Calculated properties

1. Ti2CuO [P4/nmm]: DFT (r2SCAN) bulk elastic modulus 187 GPa
2. Sn3GeSe4 [No. 26]: r2SCAN+rVV10 formation energy from the elements -0.4 eV per atom
3. SnLuF7 [No. 14], (1 0 0) slab: DFT (r2SCAN) surface energy γ 0.8 J/m²
4. Cs10ICl9 [P4/mmm]: r2SCAN+rVV10 formation energy from the elements -2.3 eV per atom
5. Sr3LaRu2Ta2O12 [P-1]: DFT (r2SCAN) (remark: the magnetic order is undecided) total magnetic moment per atom 0.1 μ_B/atom
6. Al4BeMgSi2N8 [No. 6]: hybrid DFT (HSE06) theoretical Eg (direct) 6.12 eV
7. AlZn2 [No. 164]: DFT (PBEsol) total magnetic moment per atom 0.0 μ_B/atom
8. Pd3Na4Ge4 [No. 128]: r2SCAN+rVV10 formation energy from the elements -0.1 eV per atom
9. MgRb4O3 [No. 2]: r2SCAN+rVV10 atomic volume 20 A^3/atom
10. YZr2CN2 [P4/nmm]: DFT (r2SCAN) total magnetic moment per atom 0.0 μ_B/atom
11. HgGaIO6 [P-31c]: r2SCAN+rVV10 formation energy from the elements -0.9 eV per atom
12. Cu6C5N [No. 156]: r2SCAN+rVV10 theoretical electronic band gap 0.0 eV
13. HfY2S5 [No. 62]: DFT (r2SCAN) atomic volume 20 A^3/atom [measured: volume 19.96 Å³/atom (diffraction)]
14. Ti3Hf3C2N3 [No. 1]: DFT (r2SCAN) G 154 GPa, modulus of elasticity in tension 376 GPa
15. Mo24Se31 [R3], (02-21) surface: RPBE adsorption energy of intact NH3 (RPBE) -0.95 eV
16. red ZnP2: r2SCAN+rVV10 bulk elastic modulus 80 GPa [measured: bulk modulus 63.6 GPa (single crystal, ultrasonic velocities)]
17. BiSbF7 [No. 1]: hybrid DFT (HSE06) total magnetic moment per atom 0.0 μ_B/atom
18. Al7MnTa4 [No. 166], (02-21) slab: DFT (r2SCAN) electron work function 4.1 eV
19. Ti12Os18Ge6H [C2/m], no spin: DFT (r2SCAN) crystallographic density Dx 14.23 g/cc, crystal binding energy relative to isolated atoms 6.67 eV per atom, D(EF) 0.201 per eV per atom
20. Pt2Te [No. 194]: DFT (r2SCAN) atomic volume 20 A^3/atom
21. Be2SiS2Cl4 [No. 72], (1 0 0) slab: DFT (r2SCAN) surface energy γ 0.0 J/m²
22. In4Sc6AuAg4Li5O20 [No. 12]: DD-RSH-CAM with spin-orbit coupling offset of the lowest direct gap above the band gap calculated with DD-RSH-CAM 0.09 eV
23. Ga4Nb3O14 [P-1]: DFT (r2SCAN) crystallographic density Dx 5.62 g/cc, formation energy ΔEcp relative to the most competing phases 80 meV/atom, crystal binding energy relative to isolated atoms 5.72 eV per atom
24. AgSi2P3 [No. 9]: DFT (r2SCAN) formation energy from the elements -0.1 eV per atom